AlHfPd₂ (P4/mmm, tetragonal); hybrid DFT (HSE06); electronic DOS in a window of about ±0.2 eV centered on the Fermi energy 0.551 states/eV per atom; Fermi-surface average of v_F 5.795 10⁵ m/s
ScZrIn (I4mm, tetragonal); HISS; electronic DOS in a window of about ±0.2 eV centered on the Fermi energy 0.443 states/eV per atom; Fermi-surface average of v_F 4.897 10⁵ m/s
Li₂PdAl (F-43m, cubic); DFT (PBEsol); compression modulus 75 GPa
Ge2TiF8 (C2/m); hybrid DFT (HSE06); calculated band gap 3.81 eV
In₃Ga₄PAs₆ (Cm, monoclinic); DFT (PBEsol) (remark: without LO-TO splitting); highest phonon wavenumber at q = 0 (without LO–TO splitting) 340 cm^-1
post-perovskite MgSiO₃; DFT (r2SCAN); heat of formation -2.82 eV atom⁻¹; vs measured: MgSiO3 (enstatite, Pbca): formation enthalpy -3.2038 eV/atom (298.15 K)
LaNiSb (F-43m, cubic); WC; m_h* (harmonic average over directions) 0.247 mₑ
K₂PbZrTe₄ (P2/m, monoclinic); AM05; lowest zone-center optical phonon frequency (negative if imaginary) 26.46 cm^-1
CaLaAgGa (F-43m, cubic), on the lattice of CaLaCuGa; mBEEF; electronic DOS in a window of about ±0.2 eV centered on the Fermi energy 0.618 states/eV per atom; Fermi-surface average of v_F 4.714 10⁵ m/s
perovskite LaLuO₃, -2% uniaxial strain along [100]; DFT (PBEsol); volume 14.3 A^3/atom
CuBiS₂ (Pnma, orthorhombic), -1.6% uniaxial strain along [001]; DFT (r2SCAN); lowest zone-center optical phonon frequency (negative if imaginary) 26.52 cm^-1; Tr(κ_L)/3 at 300 K 2.781 W m⁻¹ K⁻¹; isotopically pure lattice thermal conductivity κ_pure at 300 K, averaged over x, y and z 2.784 W m⁻¹ K⁻¹; vs measured: unstrained CuBiS2 (Pnma): thermal conductivity 0.5 W/(m K) (300 K)
Mg₅ZnSe₆ (Cm, monoclinic); DFT (r2SCAN); D_calc 3.559 g/cm^3; ⟨d_NN⟩ 2.532 Å; lattice constant a 20.52 Å; lattice parameter b 4.177 Å; lattice constant c 7.245 Å; conventional unit cell angle β 96.78 deg
In₄AsSb₃ (Pmm2, orthorhombic), +1% biaxial strain in the (001) plane; DFT (r2SCAN); lattice constant a 4.604 Å; lattice parameter b 9.228 Å; lattice constant c 6.357 Å; D_calc 5.530 g/cm^3; ⟨d_NN⟩ 2.756 Å; shortest Sb–neighbor distance in the first coordination shell 2.827 Å
Cu2C (Fm-3m); DFT (LDA); lowest zone-center optical phonon frequency (negative if imaginary) 225.1 cm^-1
Ga₅N₃P₂ (R3m, rhombohedral); r2SCAN+SOC (remark: doubtful: it includes the strain energy of another functional's geometry); heat of formation -0.33 eV atom⁻¹
Hf2ZrWN4 (P3m1); DFT (r2SCAN); electronic DOS in a window of about ±0.2 eV centered on the Fermi energy 0.309 states/eV per atom